HSE06@PBE predicts that tetragonal NaBiSSe in I41md, tetragonal ((110)-plane biaxial strain: -1.5%, cell clamped out of plane) has a calculated smallest direct gap of 1.125 eV.

LDA predicts that monoclinic HfZrCl8 in P2, monoclinic (+0.75% isotropic strain within the (001) plane) has a calculated smallest direct gap of 3.404 eV.

BLYP predicts that monoclinic LaTaO4 in P2/c, monoclinic (uniaxially strained by -1% along [001]) has a calculated smallest direct gap of 4.275 eV.

LDA predicts that w-BN in P63mc has a calculated smallest direct gap of 8.297 eV. When BN (hexagonal (h-BN), P63/mmc) is measured, the smallest direct gap is 6.4 eV (film, 300 K, photocurrent spectroscopy).

r2SCAN+D4 predicts that monoclinic Ga6Se5S in Cm, monoclinic has a calculated smallest direct gap of 1.410 eV.

revPBE gives SnPbCd2Zn4Te8 in Pm (+2.4% biaxial strain in the (010) plane) a calculated smallest direct gap of 1.414 eV.

mBJ predicts that TiSiO4 in P-421m has a calculated smallest direct gap of 2.914 eV.

GLLB-SC gives In2GaAl2P5 in Cm (+1.5% biaxial strain in the (100) plane) a calculated smallest direct gap of 2.767 eV.